Computed values

ordered Mg0.5Zn0.5TiPt2 (No. 166) by DFT (r2SCAN) -> mean atomic volume 15 Å^3/atom
GdCr2Ge2 (No. 139) by hybrid DFT (HSE06) -> average DOS within approximately ±0.2 eV of the Fermi level 0.256 states/eV per atom, electron spin polarization in an energy window around EF -15.70 %, G_VRH 58.15 GPa, Young's modulus E in the Hill approximation 142.9 GPa, maximum local spin moment 7.102 μ_B, Poisson's ratio νH in the Hill approximation 0.229
BN (No. 42), shear strain of +4.5% between the [100] and [010] directions by r2SCAN+rVV10 -> electron effective mass 0.45 m0
Cr3Si-type Nb3Sb by PET-MAD-S 1.6 (machine-learned potential) -> mean atomic volume 19 Å^3/atom; vs measured: volume = 18.24 Å³/atom (diffraction)
ordered SrMgSi0.5Ge0.5 (No. 11) by DFT (PBEsol) -> average DOS within approximately ±0.4 eV of the Fermi level 0.168 states/eV per atom, energy relative to the ordered P4mm structure -0.035 meV atom⁻¹
Ce2Se2BrCl (P-4m2), +1% uniaxial strain along [001] by DFT (PBEsol) -> unit-cell parameter a 4.312 Å, cell parameter along the c axis 7.863 Å, mass density 6.286 g/cc, average distance from each atom to its closest neighbor 2.966 Å, shortest center-to-vertex distance in the Se coordination polyhedron 2.945 Å, longest Se bond length in the first coordination shell 3.774 Å
Ag7AuCd2Sb (No. 8), in the unit cell of Ag7AuGa2Sb by DFT (r2SCAN) -> average distance from each atom to its closest neighbor 2.846 Å, average distance from the Cd site to its 12 nearest neighbors 2.931 Å
Pb7S5Se2 (No. 166), external pressure of 2 GPa by DFT (r2SCAN) -> volume change -3.251 %
MnAl2TiO6 (No. 146) by MACE-MPA-0 (machine-learned potential) (remark: not the ground state) -> bulk modulus B 191 GPa
SrMnO3 (No. 167) by MS-B86bl (remark: not the ground state) -> mean atomic volume 11 Å^3/atom; vs measured: SrMnO3 (P63/mmc): volume = 11.64 Å³/atom (diffraction)
ordered In0.2Al0.8As0.8Sb0.2 (No. 119), in the unit cell of GaAl4As4Sb by PET-OMat-S (machine-learned potential) -> bulk modulus B 72 GPa
Fe3CoSi4 (No. 146) by DFT (r2SCAN) (remark: doubtful) -> c44 127.2 GPa, Poisson's ratio νH in the Hill approximation 0.265, longitudinal sound velocity vl (polycrystalline) 7.708 km s⁻¹, transverse sound velocity vt of the polycrystalline aggregate 4.361 km s⁻¹, Debye characteristic temperature from elastic data 653.2 K
ordered In0.5Al1.5NP (No. 35) by BLYP (remark: doubtful: it includes the strain energy of another functional's geometry) -> formation energy per atom -0.7 eV atom⁻¹
SnNiIn2 (No. 156) by rSCAN -> average DOS within approximately ±0.2 eV of the Fermi level 0.507 states/eV per atom
KBr3 (R-3m) by WC -> mean atomic volume 44 Å^3/atom
IrSbP (No. 14), biaxially strained by +1.6% in the (001) plane by TASK (remark: doubtful) -> hole effective mass (harmonic mean over directions) 0.295 m0
LaCu2BiO2S2 (No. 35) by SevenNet-0 (machine-learned potential) -> mean atomic volume 17 Å^3/atom
NiSe2 (R-3m), on the lattice of NiS2 by PBEsol+DMFT -> long-time d-shell moment in the paramagnet (maximum over sites) 0.105 μ_B, largest instantaneous d-shell magnetic moment 1.080 μ_B, quasiparticle mass renormalisation 1.170
Cr7Ge (No. 200) by PET-OMat-S (machine-learned potential) -> lowest optical-branch frequency at the BZ center (negative for an imaginary mode) 152.2 cm-1
TiNbPt14 (P-1) by DFT (PBEsol) -> lowest optical-branch frequency at the BZ center (negative for an imaginary mode) 78.72 cm-1
MgIrSn2 (No. 63), under uniaxial strain of +3% in the [001] direction by DFT-LDA -> average DOS within approximately ±0.2 eV of the Fermi level 0.306 states/eV per atom
Al2O3 (Pbcn) by DFT-LDA -> mean atomic volume 8 Å^3/atom; vs measured: Al2O3 (R-3c): volume = 8.47 Å³/atom (diffraction)
SrMg3PbN4 (No. 8), ε = +3% along [001], all other strain components zero by TPSS -> calculated Eg^dir 0.351 eV
WTa3S8 (No. 187) by r2SCAN+rVV10 -> mean atomic volume 19 Å^3/atom
Ni7AgIn4 (Imm2), at 2.5 GPa by DFT (r2SCAN) -> mean atomic volume 14 Å^3/atom
CdHg3Zn3Te7 (No. 160), under biaxial strain of +2.4% in the (0001) plane, other dimensions fixed by DFT (r2SCAN) -> average distance from each atom to its closest neighbor 2.762 Å, shortest center-to-vertex distance in the Cd coordination polyhedron 2.847 Å, longest Cd bond length in the first coordination shell 2.852 Å
KSbCl4 (No. 12) by r2SCAN+D3(BJ) -> formation energy per atom -1.4 eV atom⁻¹
ordered Mg0.5Hg0.5Te (No. 31) by rev-vdW-DF2 -> calculated Eg^dir 0.500 eV
V3Se2Te4 (No. 156), spin polarisation off by DFT (r2SCAN) (remark: doubtful: it includes the strain energy of another functional's geometry) -> energy relative to the ferromagnetically initialized configuration 216.2 meV per V atom
LaScNb2Si2 (No. 46) by SevenNet-0 (machine-learned potential) (remark: doubtful: it relaxed to a cell whose proportions differ from the given one's by over 8%) -> formation energy per atom -0.6 eV atom⁻¹
ordered Cd0.75Zn0.25S0.5Te0.5 (No. 160), biaxially strained by +0.5% in the (0001) plane by hybrid DFT (HSE06) -> mean atomic volume 29 Å^3/atom
KTlBiH (No. 156) by DFT (r2SCAN) -> formation energy per atom -0.2 eV atom⁻¹